Calculations on a two-dimensional structure of InSb₃Se₃Te₃ (on the lattice of BiSb3Se3Te3) with LDA yield a calculated smallest direct gap of 0.802 eV.
With GW (G₀W₀@PBEsol), we obtain for calcium zinc arsenide (Ca₂ZnAs₂) (space group I4/mmm, #139) a calculated smallest direct gap of 1.632 eV.
Calculations on strontium aluminum tantalum oxide (Sr₂AlTaO₆) (space group P4/mmm, #123) (at 6 GPa) with HSE06@PBE yield a calculated smallest direct gap of 3.492 eV.
Calculations on a two-dimensional structure of InSbSe₃ (on the lattice of BiSbSe3) with PBE yield a calculated smallest direct gap of 1.189 eV.
Calculations on Ga₂Cs₂Br₃F₃ (space group R3m, #160) with PBE yield a calculated smallest direct gap of 2.926 eV.
With AM05, we obtain for lithium bismuth oxide (LiBiO₂) (space group R3̄m, #166) a calculated smallest direct gap of 1.381 eV.
With PBEsol, we obtain for B1 AgBr (+1% biaxial strain in the (111) plane) a calculated smallest direct gap of 2.461 eV. Experiment gives unstrained AgBr (phase not stated) a smallest direct gap of 4.44 eV (4.2 K, exciton peak plus binding energy, optical absorption).
Calculations on Mg₃PAs (space group Cmme, #67) with GW (G₀W₀@PBE) yield a calculated smallest direct gap of 1.188 eV.
With r2SCAN, we obtain for InAlGa2O6 (space group Cm) (+3.6% uniaxial strain along [100], other dimensions held) a calculated smallest direct gap of 2.572 eV.
With GW (G₀W₀@LDA), we obtain for tin silicide (SnSi₃) (space group P4̄m2, #115) a calculated smallest direct gap of 0.841 eV.
With PBE0@PBE, we obtain for GeBi3SbTe7 (space group P3m1) a calculated smallest direct gap of 1.066 eV.
Calculations on calcium lanthanum titanium oxide (CaLa₂TiO₆) (space group P2₁/c, #14) (+1.5% uniaxial strain along [010]) with PBE0 yield a calculated smallest direct gap of 5.758 eV.
Calculations on WMoS4 (space group P-3m1) (+1% biaxial strain in the (0001) plane, other dimensions held) with GFN1-xTB (tight binding) (remark: doubtful: it relaxed to a cell whose proportions differ from the given one's by over 8%) yield a calculated smallest direct gap of 0.865 eV. Experiment gives unstrained Mo0.5W0.5S2 (alloy, P63/mmc) a smallest direct gap of 1.86 eV (300 K, A exciton transition energy, exciton binding not added).
With SCAN, we obtain for GeO2 (space group I41/amd) a calculated smallest direct gap of 3.683 eV. Experiment gives GeO2 (rutile, P42/mnm) a band gap of 4.68 eV.
Calculations on MgZn3O4 (space group P3m1) (-2% biaxial strain in the (0001) plane) with HSE06@PBE yield a calculated smallest direct gap of 2.989 eV. In the lab, Mg0.25Zn0.75O (alloy, wurtzite, P63mc) shows a band gap of 3.8 eV (film, 300 K, optical absorption).
With HSE06@PBE, we obtain for indium aluminum nitride (In₃AlN₄) (space group Pm, #6) (+3% biaxial strain in the (001) plane) a calculated smallest direct gap of 1.100 eV.
With PBEsol, we obtain for scandium aluminum oxide (ScAl₃O₆) (space group Cm, #8) (on the lattice of GaAl3O6) a calculated smallest direct gap of 4.495 eV.
With HSE06@PBE, we obtain for GeSi₅ (space group P2/m, #10) (at 1 GPa) a calculated smallest direct gap of 1.217 eV.
Calculations on BiSbO4 (space group Cmmm) (at 12 GPa) with PBE yield a calculated smallest direct gap of 1.967 eV.
Calculations on indium gallium nitride (InGaN₂) (space group Pna2₁, #33) with HSE06 yield a calculated smallest direct gap of 1.753 eV. Measurements on In0.5Ga0.5N (alloy, wurtzite, P63mc) find a band gap of 1.75 eV (film, 295 K, optical absorption).
With r2SCAN+rVV10, we obtain for Ge₂Sb₄SeTe₇ (space group Cm, #8) (-2.4% uniaxial strain along [010]) (remark: doubtful: the gap is so narrow that the bands may be crossed or inverted) a calculated smallest direct gap of 0.245 eV.
With HSE06@PBE, we obtain for Mg₄Sb₂O (space group I4/mmm, #139) a calculated smallest direct gap of 1.389 eV.
Calculations on Al₂SeS (space group P6̄m2, #187) with HSE06@PBE yield a calculated smallest direct gap of 3.110 eV.
With HSE06@PBE, we obtain for lead hafnium tin oxide (Pb₂HfSnO₆) (space group P4/mmm, #123) a calculated smallest direct gap of 3.587 eV.
With HSE06@PBE, we obtain for cubic AlP (at 1.5 GPa) a calculated smallest direct gap of 4.321 eV. Experiment gives AlP (zincblende, F-43m) at ambient pressure a smallest direct gap of 3.62 eV (300 K, excitonic gap, photoluminescence).
With PBE0@PBE, we obtain for yttrium gallium nitride (YGaN₂) (space group P4̄m2, #115) a calculated smallest direct gap of 3.647 eV.
With PBE+D3, we obtain for Ga3AlP3As (space group Cm) (+3% biaxial strain in the (001) plane, other dimensions held) a calculated smallest direct gap of 0.917 eV.
Calculations on 2H delafossite AlAgO₂ (+4.5% biaxial strain in the (0001) plane) with GW (G₀W₀@PBEsol) yield a calculated smallest direct gap of 4.177 eV.
Calculations on NaLiNb2O6 (space group R3) (+2.4% biaxial strain in the (0001) plane) with HSE06@PBE yield a calculated smallest direct gap of 4.967 eV.
With PBE0@PBE, we obtain for Ru₄Ge₃Si (space group R3, #146) (-1.5% biaxial strain in the (0001) plane, other dimensions held) (remark: doubtful: the step to a band edge, which was taken from another method's bands, may not hold here) a calculated smallest direct gap of 0.853 eV.
With PBEsol, we obtain for GaAlBaO₃Cl₂ (space group P6̄2c, #190) a calculated smallest direct gap of 3.170 eV.
Calculations on cadmium mercury beryllium telluride (CdHgBeTe₃) (space group P3m1, #156) (+1.5% uniaxial strain along [1-100]) with PBE yield a calculated smallest direct gap of 0.405 eV.